Calculated properties

MS2 predicts that Sr2ZnSi [Amm2, orthorhombic] has a formation energy of -0.27 eV/atom.

HISS gives ordered Ga0.4Al0.6Sb [I-4m2, tetragonal] a calculated smallest direct gap of 1.701 eV.

DFT-PBEsol predicts that NbSb4 [C2/c, monoclinic] has a bulk modulus of 69 GPa.

OFR2 gives MoAlN2 [P3m1, trigonal] a volume of 11.1 Å³/atom.

SCAN predicts that In2Al2PAs3 [P3m1, trigonal] (remark: doubtful: it includes the strain energy of another functional's geometry) has a formation energy of -0.44 eV/atom.

GAM gives Sc2AlN3 [I4/mmm] (at 1.5 GPa) (remark: without LO-TO splitting) a highest zone-center phonon of 691 cm-1.

In the lab, InGaS3 (P61) shows a band gap of 2.73 eV (imaging spectroscopic ellipsometry). DFT (LDA) gives InGaS3 [P2_1/m, monoclinic] a calculated smallest direct gap of 1.754 eV.

MACE-MPA-0+D3(BJ) (machine-learned potential) gives BiSb3S4Te2 [Cm, monoclinic] (uniaxially strained by +2% along [010]) an energy relative to the unstrained cell of 1.482 meV/atom and a uniaxial stress, positive in tension of 0.910 GPa.